In the lab, C10H4Cl4N2O2 (C2/c) at ambient pressure shows a volume of 13.57 Å³/atom (173 K, diffraction). When C10H4Cl4N2O2 [C2/c] (at 1.5 GPa) is calculated with rVV10, the volume is 12 Å³ per atom.